| formula | symmetry | system | method | remark | result | experiment |
|---|---|---|---|---|---|---|
| Th3P4-type La3Te4 | - | bromine atom occupying a tellurium lattice site (BrTe), sublattice concentration 1/16 | r2SCAN+SOC | doubtful: it includes the strain energy of another functional's geometry | substitution energy -0.04 eV | - |
| AlFe3 | - | (10-10)-oriented film, ~9 Å slab cut parallel to {10-10} of the hexagonal parent structure, with Ni occupying the outermost Fe sites | DFT (PBEsol) | - | work function 4.65 eV | - |
| rhombohedral CuAcF6(11-20) surface | R-3m, rhombohedral | 7.1 Å thick film | DFT (PBEsol) | - | surface energy 0.31 J/m² | - |
| W2Se3Te | - | S substituting for Se (site 1 of 3) in a sheet, 8.33% S | hybrid DFT (HSE06) | doubtful | electron affinity 5.15 eV | - |
| tetragonal Ti2Sr3O6(101) surface | I4/mmm, tetragonal | 7.6 Å thick film | DFT (PBEsol) | - | surface energy 0.99 J/m² | - |
| monoclinic TiWZrHfTe8 | C2, monoclinic | - | rev-vdW-DF2 | - | energy of formation -0.55 eV per atom | - |
| tetragonal Au2Nb3 | I4/mmm, tetragonal | platinum atom occupying a gold lattice site (PtAu), sublattice concentration 1/10 | DFT (PBEsol) | - | substitution energy -0.58 eV | - |
| orthorhombic Hg2Cd2MgTe5(100) surface | Imm2, orthorhombic | 9.2 Å thick film | MS-B86bl | doubtful: it includes the strain energy of another functional's geometry | surface energy 0.14 J/m² | - |
| monoclinic PtLaGeSi | P21/m, monoclinic | - | DFT (PBEsol) | doubtful: it relaxed to a cell whose proportions differ from the given one's by over 8%; without LO-TO splitting | top optical phonon 339 cm⁻¹ | - |
| MnNi3 | P63/mmc | - | r2SCAN+rVV10 | - | volume 11.1 Å³ per atom | MnNi3 (Pm-3m): volume = 11.60 Å³/atom (diffraction) |
| monoclinic BiPdMg4 | C2/c, monoclinic | neutral antisite bismuth on the magnesium sublattice (BiMg) (4-fold site), 24-atom supercell | r2SCAN+SOC | - | density of states within about 0.4 eV of the Fermi level 0.317 states/eV per atom | - |
| L12-ordered Cu3Ag | - | - | EAM (force field) | - | volume 13.3 Å³ per atom | - |
| Cs2NH5 | Cm | - | HLE17 | - | hole mass (harmonic mean over directions) 1.696 m_e | - |
| tetragonal In4Ag3Ba | P4/mmm, tetragonal | aluminum atom occupying an indium lattice site (AlIn), x_Al = 12.5% | HSE12s | - | density of states within about 0.4 eV of the Fermi level 0.428 states/eV per atom | - |
| hexagonal MoW2TaP4(11-20) surface | P-6m2, hexagonal | 8.1 Å thick film | SOGGA | - | work function 4.51 eV | - |
| monoclinic Zr2Lu2O7 | C2/m, monoclinic | - | hybrid DFT (HSE06) | - | lattice constant a 6.825 Å; lattice constant b 9.374 Å; lattice constant c 5.541 Å; density 6.135 g/cm³; mean distance to the nearest neighbour 2.011 Å; β of the conventional cell 100.3 ° | - |
| Zr5NbC6 | C2/m | neutral B interstitial, 36-atom cell | MS0 | - | density of states within about 0.4 eV of the Fermi level 0.210 states/eV per atom | - |
| hexagonal Al2AgPtTi2(11-20) surface | P-6m2, hexagonal | 8.8 Å thick film | DFT (r2SCAN) | - | density of states within about 0.2 eV of the Fermi level 0.924 states/eV per atom | - |
| tetragonal NbY4N5(110) surface | I4, tetragonal | 5.3 Å thick film | PET-OMat-S (machine-learned potential) | - | surface energy 1.42 J/m² | - |
| monoclinic In2Zn2PNO2 | Pm, monoclinic | - | DFT (r2SCAN) | - | density 5.773 g/cm³; mean distance to the nearest neighbour 2.092 Å; lattice constant a 5.697 Å; lattice constant b 3.651 Å; lattice constant c 6.051 Å; β of the conventional cell 91.18 ° | - |
| orthorhombic Ag2SiTe3(010) surface | Imm2, orthorhombic | 6.5 Å thick film | SCAN | - | work function 4.78 eV | - |
| Hf2ZrFe4Ge4 | C2/m | neutral Zr-on-Hf antisite, 33-atom cell, from the pure elements | DFT (PBEsol) | - | defect formation energy -0.23 eV | - |
| orthorhombic SnGa4Zn3Ca2 | C222, orthorhombic | indium atom occupying a zinc lattice site (InZn) (8-fold site), sublattice concentration 1/9 | AM05 | - | density of states within about 0.4 eV of the Fermi level 0.260 states/eV per atom | - |
| monoclinic BeSrF4 | P21/c, monoclinic | gallium atom occupying a beryllium lattice site (GaBe), sublattice concentration 1/8 | hybrid DFT (HSE06) | - | lattice constant a 5.488 Å; lattice constant b 8.240 Å; lattice constant c 8.612 Å; mean distance from the doped site to its 4 nearest neighbours 1.911 Å; change in volume per atom 3.342 % | - |